crystal & symmetry & case & functional & remark & result & experiment \\
\hline
Mn$_{3}$Pd$_{2}$Ni$_{2}$ & R3m & - & PBE & not the ground state; doubtful & net magnetization 0.71 μ_B/atom & - \\
Na$_{3}$LiZn$_{2}$S$_{4}$ & Imm2 & - & PBEsol & - & formation energy per atom -0.94 eV atom⁻¹ & - \\
Nb2CN & P4/nmm & -1.6% uniaxial strain along [001] & r²SCAN & - & a-axis length 3.147 Å; lattice parameter c 8.792 Å; ρ$_{calc}$ 8.081 g/cc; ⟨d$_{NN}$⟩ 2.184 Å; distance from nitrogen to the closest atom in its first coordination shell 2.217 Å; longest center-to-vertex distance in the N coordination polyhedron 2.225 Å & - \\
10H-zinc sulfide & - & +1.2% [0001] uniaxial strain & PBE & - & strain energy per atom 1.020 meV/atom; longitudinal stress in uniaxial tension (+) or compression (−) 1.362 GPa & - \\
TiAl (titanium aluminide) & P4/nmm & +2% [110] uniaxial strain & PET-MAD-S 1.6 (machine-learned potential) & doubtful: it relaxed to a cell whose proportions differ from the given one's by over 8% & mean atomic volume 16.6 A^3/atom & - \\
rock-salt hafnium nitride & - & - & PBE & - & bulk elastic modulus 270 GPa & bulk modulus 260 GPa \\
TaNb$_{3}$N$_{4}$ & Cmmm & - & PBE & - & density of electronic states g(E) within roughly 0.2 eV on either side of the Fermi level 0.466 states/eV per atom & - \\
Na2TaNbO6 & C2 & - & PBE & - & mean atomic volume 14.0 A^3/atom & - \\
Zn$_{4}$S$_{3}$Te & Cm & - & LDA & - & formation energy per atom -0.61 eV atom⁻¹ & - \\
Sc7V & P-6m2 & - & PET-OMat-S (machine-learned potential) & - & lowest q = 0 optical phonon frequency ν$_{opt}$ (minus sign if imaginary) 44.70 1/cm & - \\
SnGeSi$_{2}$O$_{8}$ & Pm & - & TPSS & doubtful: it includes the strain energy of another functional's geometry & formation energy per atom -2.14 eV atom⁻¹ & - \\
ScTaO$_{4}$ (scandium tantalate) & Cmmm & ε$_{biax}$ = -3% in the (100) plane & PBEsol & - & total (electronic + ionic) dielectric constant 36.3 & - \\
Mo3Ag & Pm-3m & - & PET-OMat-S (machine-learned potential) & - & shear modulus (VRH average) 82.81 GPa; VRH-averaged elastic modulus E 218.8 GPa; C11 250.7 GPa; C12 179.9 GPa; C44 144.5 GPa; Poisson's ratio (Voigt–Reuss–Hill average) 0.321 & - \\
Ta$_{2}$O$_{5}$ (tantalum pentoxide) & Cmmm & -2.4% [001] uniaxial strain & PBE & without LO-TO splitting & highest phonon wavenumber at q = 0 (without LO–TO splitting) 833 1/cm & - \\
HfWNb2O8 & Cmm2 & - & PET-OMat-S (machine-learned potential) & without LO-TO splitting & highest phonon wavenumber at q = 0 (without LO–TO splitting) 680 1/cm & - \\
NbP (niobium phosphide) & I4$_{1}$md & - & PBE & - & shear modulus (VRH average) 101.7 GPa; VRH-averaged elastic modulus E 258.7 GPa; C11 320.6 GPa; C12 153.4 GPa; C13 127.9 GPa; C33 256.9 GPa & C11 350 GPa (tetragonal non-centrosymmetric, single crystal, 77 K, ultrasound pulse-echo), C33 280 GPa (tetragonal, 1.8 K, ultrasound pulse-echo with density) \\
NiPd & R$\bar{3}$m & - & PBEsol & - & bulk resistivity × MFP, directional mean 4.848 10⁻¹⁶ Ω m²; ρλ figure of merit for basal-plane transport 4.883 10⁻¹⁶ Ω m²; out-of-plane (c-axis) ρλ product 4.778 10⁻¹⁶ Ω m² & - \\
MnZnO2 & I41/amd & - & MACE-MPA-0 (machine-learned potential) & - & bulk elastic modulus 170 GPa & - \\
Ga$_{2}$AlSb$_{3}$ & I$\bar{4}$m2 & - & r²SCAN & - & directional harmonic mean hole mass ⟨1/m$_{h}$*⟩⁻¹ 0.109 m0; shear modulus (VRH average) 33.91 GPa; VRH-averaged elastic modulus E 84.16 GPa; C11 105.1 GPa; C12 19.24 GPa & - \\
K$_{2}$SbNbO$_{6}$ & Pmm2 & - & PBEsol & doubtful & directional harmonic mean hole mass ⟨1/m$_{h}$*⟩⁻¹ 1.176 m0 & - \\
ThNi$_{2}$Ge$_{2}$ & I4/mmm & - & AM05 & - & formation energy per atom -0.77 eV atom⁻¹ & - \\
Ag$_{6}$PAs & P4/mmm & - & PET-OMAD-S (machine-learned potential) & - & lowest q = 0 optical phonon frequency ν$_{opt}$ (minus sign if imaginary) 33.47 1/cm & - \\
CaSrHf$_{2}$O$_{6}$ & P4/mmm & - & MACE-MPA-0 (machine-learned potential) & - & formation energy per atom -3.46 eV atom⁻¹ & - \\
InGaB$_{2}$N$_{4}$ & Pm & - & r²SCAN & - & directional harmonic mean hole mass ⟨1/m$_{h}$*⟩⁻¹ 0.544 m0 & - \\